DFT results

Mo2S3Te (P2/m), two-dimensional structure, 2L; rVV10; cleavage energy: 0.50 J/m2
Sc2AlNbO7 (Cm); HSE06; lattice constant a: 6.354 Å; lattice constant b: 8.886 Å; lattice constant c: 5.156 Å
Rb3KH4 (Pm-3m), neutral vacant H site (VH) (next to 6 Rb), 32-site supercell; PBEsol; net spin moment of the cell: 1 μB; largest spin moment on one atom: 0.015 μB
YBiO2I2 (P4mm), two-dimensional structure, 2L; HSEsol; theoretical band gap: 2.21 eV
IrPt7 (Fm-3m), neutral Ir vacancy, 32-atom cell, Pt-rich; HSE06 (remark: doubtful: it includes the strain energy of another functional's geometry); formation energy: 1.31 eV
Sc4SeS3 (Pm-3m), Sc-site Ti (TiSc) (next to 6 S), 1-in-16 replacement; r²SCAN; lattice constant a: 5.272 Å; mean distance from the doped site to its 6 nearest neighbours: 2.607 Å; change in volume per atom: -0.738 %
SrRhNiGa2 (I-4m2); r2SCAN+SOC; density of states within about 0.4 eV of the Fermi level: 0.432 states/eV per atom
TaPtSi (P2_1/m); PBEsol; density of states within about 0.4 eV of the Fermi level: 0.315 states/eV per atom; shear modulus (Hill average): 90.78 GPa; Young's modulus (Hill average): 238.9 GPa; Poisson's ratio (Hill average): 0.316; longitudinal speed of sound in a polycrystal: 4.788 km/s; transverse speed of sound in a polycrystal: 2.483 km/s
NbW4CrN6 (P-6m2), neutral W vacancy (site 2 of 2), 48-atom cell; PBEsol (remark: not the ground state; doubtful); density of states within about 0.4 eV of the Fermi level: 0.487 states/eV per atom; spin polarisation near the Fermi level: 8.21 %; net spin moment of the cell: 1.61 μB; largest spin moment on one atom: 1.873 μB
Ag2CuAl2 (Imm2); HSE06 (remark: doubtful: it includes the strain energy of another functional's geometry); formation energy: -0.06 eV/atom
Hf4NiGe4 (C2/m), (110) surface, d_slab = 13.8 Å; HSE06; density of states within about 0.2 eV of the Fermi level: 0.447 states/eV per atom
BeCd2Zn5Te8 (R3m), neutral vacant Te site (VTe) (site 6 of 8), supercell size: 48 atoms, reference: pure elements; HSE06 (remark: doubtful: it includes the strain energy of another functional's geometry); formation energy: 3.43 eV
Ra2ScSbO6 (Fm-3m), Sc-site Hf (HfSc), 1-in-4 replacement; PET-MAD-S 1.6 (machine-learned potential); substitution energy: 1.02 eV
Bi5Sb7 (Cm); HSE06; theoretical band gap: 0.00 eV
Rb3KS2 (P-4m2), S-site P (PS), 1-in-8 replacement; PBEsol+D3(BJ); theoretical widest gap near the Fermi level: 0.955 eV; theoretical gap between filled and empty levels: 0.188 eV
BaAl2Sn2 (I4/mmm), (100) surface, d_slab = 4.7 Å; PBEsol; work function: 3.81 eV
Ba2CuZn (P6_3/mmc), Cu-site Cd (CdCu), 1-in-8 replacement; HSE06; density of states within about 0.4 eV of the Fermi level: 0.744 states/eV per atom
Zr2PdNi3Al2 (P3m1), Al-site Sn (SnAl) (next to 3 Ni and 3 Pd), 1-in-8 replacement; r²SCAN; lattice constant a: 4.150 Å; lattice constant c: 8.229 Å; mean distance from the doped site to its 6 nearest neighbours: 2.581 Å; change in volume per atom: 1.310 %
Ga2S2Te (Cc); LDA (remark: doubtful: it includes the strain energy of another functional's geometry); formation energy: -0.59 eV/atom
MnS2 (R-3m); rVV10; volume: 19.8 Å³/atom [expt.: MnS2 (Pa-3): volume 18.76 Å³/atom (diffraction)]
InGa2AlO6 (C2/c), (110) surface, d_slab = 13.0 Å; r²SCAN; ionization potential: 6.96 eV
TiNb2Mo4Al (R-3m), (10-10) surface, 6.5 Å film; HSE06; density of states within about 0.2 eV of the Fermi level: 0.842 states/eV per atom
Y5SiSe4 (I4/m), (100) surface, 9.0 Å film; MS1; density of states within about 0.2 eV of the Fermi level: 0.421 states/eV per atom
BaZrP2 (R-3m); TM; theoretical band gap: 0.00 eV
NpAl3 (Pm-3m), Np-site Zr (ZrNp), 1-in-8 replacement; optPBE-vdW (remark: doubtful: the moment doesn't fit the electron count, so bands are partly filled on this k-mesh); net spin moment of the cell: 4.771 μB; largest spin moment on one atom: 3.809 μB
In2Ga3PAs4 (Cm), In-site Sn (SnIn) (next to 3 As and 1 P), 1-in-6 replacement; PBEsol (remark: doubtful); substitution energy: 0.88 eV
Ti3VC2 (P63/mmc), neutral N interstitial, 48-atom cell; PBEsol (remark: doubtful: the cells may differ in a second way, such as a distortion that only some of them made, so their differences needn't come from the stated change); density of states within about 0.4 eV of the Fermi level: 0.664 states/eV per atom
TaNi7As2 (I4/mmm); MACE-MPA-0 (machine-learned potential); lowest optical phonon at the zone centre (negative if imaginary): 81.47 cm⁻¹
ScClI2 (C2/m); r2SCAN+D3(BJ); lattice constant a: 7.149 Å; lattice constant b: 11.72 Å; lattice constant c: 7.199 Å; β of the conventional cell: 108.1 °
NbRh3 (Pm-3m), (111) surface, 6.7 Å film; HSE06; work function: 5.06 eV
fct CoPt, Co-site Cd (CdCo), 1-in-16 replacement; HSE06 (remark: doubtful: the cells may be in different spin or electronic states, so their differences needn't come from the stated change); density of states within about 0.4 eV of the Fermi level: 0.367 states/eV per atom; spin polarisation near the Fermi level: -41.84 %; net spin moment of the cell: 37.78 μB; largest spin moment on one atom: 2.438 μB
Hf3Zr2Se10 (C2/m), two-dimensional structure, layer number N = 1; HSE06+D3; theoretical band gap: 1.23 eV